When Np1 Sb1 (NaCl type, Fm-3m) is measured, the ordered moment is 2.5 μB (for Np). Np1 Sb1 [#123] was studied in mBEEF, where its density of states within about 0.2 eV of the Fermi level equals 2.954 states/eV per atom, its mean Fermi velocity equals 1.159 10⁵ m/s, its spin polarisation near the Fermi level equals 94.23 % and its largest spin moment on one atom equals 4.391 μB.
Within PBEsol, Ir1 O6 Ta2 [#164] (same cell size and shape as Ru₂IrO₆) is found to have a density of states within about 0.2 eV of the Fermi level of 0.581 states/eV per atom.
Within HSEsol, CsCl-type TiRu is found to have a density of states within about 0.2 eV of the Fermi level of 0.159 states/eV per atom and a mean Fermi velocity of 9.109 10⁵ m/s.
Within r²SCAN, Cr1 N4 Ti4 [#87] is found to have a density of states within about 0.2 eV of the Fermi level of 0.396 states/eV per atom, a spin polarisation near the Fermi level of -20.87 %, a shear modulus (Hill average) of 153.3 GPa, a Young's modulus (Hill average) of 371.5 GPa, an elastic constant C11 of 401.9 GPa and an elastic constant C12 of 107.3 GPa.
N3 Sc1 Ti2 [#164] (same cell size and shape as ScHf₂N₃) was studied in AM05, where its density of states within about 0.2 eV of the Fermi level equals 0.386 states/eV per atom.
Within rev-vdW-DF2, O [#139] (at 2 GPa) is found to have a density of states within about 0.2 eV of the Fermi level of 0.390 states/eV per atom and a mean Fermi velocity of 5.547 10⁵ m/s.
Measurements on unstrained SrFeO3 (cubic perovskite, Pm-3m) find an ordered moment of 2.7 μB (for Fe, spiral order, near-stoichiometric oxygen). cubic perovskite SrFeO₃ (biaxially strained by +2% in the (111) plane, cell otherwise fixed) was studied in PBEsol, where its density of states within about 0.2 eV of the Fermi level equals 0.229 states/eV per atom, its spin polarisation near the Fermi level equals -27.47 %, its largest spin moment on one atom equals 2.817 μB, its energy relative to the unstrained cell equals 10.61 meV/atom and its mean in-plane stress, positive in tension equals 7.821 GPa.
Within HSE12, Sc2 Se1 Te1 [#123] is found to have a density of states within about 0.2 eV of the Fermi level of 0.438 states/eV per atom and a mean Fermi velocity of 8.323 10⁵ m/s.
Ba2 O6 Sc1 Sr1 [#225] was studied in PBEsol+SOC, where its density of states within about 0.2 eV of the Fermi level equals 1.595 states/eV per atom.
Cu4 Mo1 Ti3 [#166] was studied in PBEsol, where its density of states within about 0.2 eV of the Fermi level equals 0.993 states/eV per atom.
In the lab, unstrained Cu2 P2 U1 (P-3m1) shows an ordered moment of 2 μB (for U). Within HSE06, Cu2 P2 U1 [#164] (under biaxial strain of +2.25% in the (101̄0) plane) is found to have a density of states within about 0.2 eV of the Fermi level of 0.021 states/eV per atom, a spin polarisation near the Fermi level of 99.18 % and a largest spin moment on one atom of 1.864 μB.
Within HSE06, Au5 Ca1 Si2 [#71] (+0.5% strain applied along the [010] axis) is found to have a density of states within about 0.2 eV of the Fermi level of 0.258 states/eV per atom.
WTa [Cmme] (on the lattice of WMo) was studied in LDA+SOC, where its density of states within about 0.2 eV of the Fermi level equals 0.638 states/eV per atom.
Hg1 Mn1 Zn3 Zr1 [#160] (+2.4% strain applied along the [0001] axis) was studied in HSE12s, where its density of states within about 0.2 eV of the Fermi level equals 0.454 states/eV per atom, its spin polarisation near the Fermi level equals -0.28 % and its largest spin moment on one atom equals 4.485 μB.
Au1 Bi1 C2 Ta4 [#187] was studied in PBEsol, where its density of states within about 0.2 eV of the Fermi level equals 0.400 states/eV per atom.
Within LDA, Cr4N [Pm-3m] is found to have a density of states within about 0.2 eV of the Fermi level of 1.259 states/eV per atom.
Within HSE06, La2AuAgSi2 [P-6m2] is found to have a density of states within about 0.2 eV of the Fermi level of 0.328 states/eV per atom.
PtCu5 [C2/m] was studied in r²SCAN, where its density of states within about 0.2 eV of the Fermi level equals 0.303 states/eV per atom.
Within HSE06, Ga1 La1 N1 Pt1 [#129] (+2.4% strain applied along the [100] axis) is found to have a density of states within about 0.2 eV of the Fermi level of 0.245 states/eV per atom.
Se4 Sn3 [#12] (biaxially strained by -3% in the (001) plane, cell otherwise fixed) was studied in HSE06, where its density of states within about 0.2 eV of the Fermi level equals 0.284 states/eV per atom.
SrHgAs [P-6m2] was studied in TM, where its density of states within about 0.2 eV of the Fermi level equals 0.659 states/eV per atom and its mean Fermi velocity equals 4.792 10⁵ m/s.
L12 ScIr3 [Pm-3m] was studied in r²SCAN, where its density of states within about 0.2 eV of the Fermi level equals 0.978 states/eV per atom, its mean Fermi velocity equals 4.101 10⁵ m/s, its shear modulus (Hill average) equals 121.3 GPa, its Young's modulus (Hill average) equals 315.6 GPa, its elastic constant C11 equals 354.6 GPa and its elastic constant C12 equals 219.4 GPa.
Ba1 O3 Tl1 [#221] was studied in r²SCAN, where its density of states within about 0.2 eV of the Fermi level equals 0.281 states/eV per atom, its shear modulus (Hill average) equals 54.90 GPa, its Young's modulus (Hill average) equals 141.4 GPa, its elastic constant C11 equals 204.7 GPa, its elastic constant C12 equals 64.34 GPa and its elastic constant C44 equals 46.56 GPa.
SbTeO [I4/mmm] was studied in r²SCAN, where its density of states within about 0.2 eV of the Fermi level equals 0.151 states/eV per atom.
Fe1 H1 Sn1 [#51] was studied in r²SCAN, where its density of states within about 0.2 eV of the Fermi level equals 0.439 states/eV per atom, its spin polarisation near the Fermi level equals -28.67 % and its largest spin moment on one atom equals 1.984 μB.
Ir1 Rh1 Ru4 Si2 [#115] was studied in vdW-DF-cx, where its density of states within about 0.2 eV of the Fermi level equals 1.084 states/eV per atom.
YFe2Al2 [I4/mmm] was studied in mBEEF, where its density of states within about 0.2 eV of the Fermi level equals 0.653 states/eV per atom, its spin polarisation near the Fermi level equals -10.70 % and its largest spin moment on one atom equals 2.009 μB.
Al1 Ca1 Ge1 Pd1 [#160] was studied in PBEsol, where its density of states within about 0.2 eV of the Fermi level equals 0.526 states/eV per atom and its mean Fermi velocity equals 4.983 10⁵ m/s.
Cu5 Rh3 [#119] was studied in r²SCAN, where its density of states within about 0.2 eV of the Fermi level equals 0.931 states/eV per atom.
Ir5 Ni2 Pt3 [#8] (Cm ordered phase, 55% dissimilar pairs) was studied in PBEsol, where its density of states within about 0.2 eV of the Fermi level equals 1.357 states/eV per atom and its energy relative to the Cm order with 52% unlike pairs equals 15.07 meV/atom.
Within r²SCAN, Pd1 Sc2 Si2 [#12] (+1.2% strain applied along the [001] axis) (remark: doubtful: the average over energy may be far from the value at the Fermi level itself, and can even change the other way) is found to have a density of states within about 0.2 eV of the Fermi level of 0.680 states/eV per atom.
Al2 Co1 Y1 [#63] was studied in PBEsol+U, where its density of states within about 0.2 eV of the Fermi level equals 0.743 states/eV per atom.